Computed values

SrO [Pm-3m] by PBEsol -> volume 14.7 A^3/atom; vs measured: SrO (Fm-3m): volume = 17.19 Å³/atom (298 K, diffraction)
Cs2RbTl3I6 [C2/m], -2.4% biaxial strain in the (001) plane by PBEsol -> volume 46.0 A^3/atom
Sr4SSe3 [Cmmm] by LDA -> volume 28.1 A^3/atom
BiFPbSe₂ [P4/nmm, tetragonal] by r²SCAN -> volume 25.2 A^3/atom
WO3 [Pbcn] by PET-OMat-S (machine-learned potential) (remark: doubtful) -> volume 14.3 A^3/atom; vs measured: WO3 (P21/c): volume = 13.22 Å³/atom (diffraction)
AuPt5 [C2/m], at 16 GPa by r²SCAN -> volume 14.8 A^3/atom
barium cerium cobalt oxide BaCeCo₂O₆ [P4/mmm, tetragonal], at p = 4 GPa by PET-OMat-S (machine-learned potential) -> volume 11.2 A^3/atom
Mo₃Se₄Te₄V [Pm, monoclinic] by rev-vdW-DF2 -> volume 22.9 A^3/atom
In3PAsSb [Pm] by r²SCAN -> volume 29.6 A^3/atom
ScOBr (scandium oxide bromide) [C2/m, monoclinic] by r2SCAN+D3(BJ) -> volume 19.6 A^3/atom; vs measured: ScOBr (Pmmn): volume = 20.36 Å³/atom (293 K, diffraction)
intermetallic FeNiAl₂ [P4/mmm, tetragonal] by SevenNet-0 (machine-learned potential) -> volume 11.9 A^3/atom
copper cadmium aluminum selenide CuCdAlSe₃ [Cm, monoclinic] by PBEsol -> volume 23.5 A^3/atom
Li3AsO4 [P-43n], +3% biaxial strain in the (001) plane by PET-OMAD-S (machine-learned potential) -> volume 10.8 A^3/atom
intermetallic AgCo₄Ni₃ [P3m1, trigonal] by r²SCAN -> volume 11.5 A^3/atom
intermetallic Ni₂Pd₄Co₃In₃ [P3m1, trigonal] by PET-OMat-S (machine-learned potential) -> volume 14.9 A^3/atom
BaAu2P4 [Fddd] by PBEsol -> volume 22.1 A^3/atom; vs measured: volume = 22.54 Å³/atom (293 K, diffraction)
CuInTe₂ (copper indium ditelluride) [I4̄2d, tetragonal], -1% equibiaxial strain in (001) by HSE06 -> volume 30.2 A^3/atom; vs measured: unstrained CuInTe2 (I-42d): volume = 29.33 Å³/atom (diffraction)
thallium silver platinum fluoride TlAgPtF₆ [P312, trigonal] by PBEsol -> volume 18.3 A^3/atom
TiNbN2 [P4/mmm], -1.6% biaxial strain in the (001) plane by r²SCAN -> volume 9.9 A^3/atom
LaRuPtSi2 [P4/nmm] by vdW-DF2 -> volume 19.5 A^3/atom
potassium iridium sulfide KIrS₂ [P6₃/mmc, hexagonal] by r²SCAN -> volume 20.0 A^3/atom
tantalum tungsten boride Ta₂WB₆ [R3̄m, rhombohedral], -1% [112̄0] uniaxial strain by PBEsol -> volume 8.9 A^3/atom
Cs3TlF6 [I4/mmm] by SevenNet-l3i5+D3(BJ) (machine-learned potential) -> volume 24.8 A^3/atom; vs measured: volume = 22.22 Å³/atom (diffraction)
AgAuMg₃RhY₃ [P6̄, hexagonal] by PBEsol -> volume 21.7 A^3/atom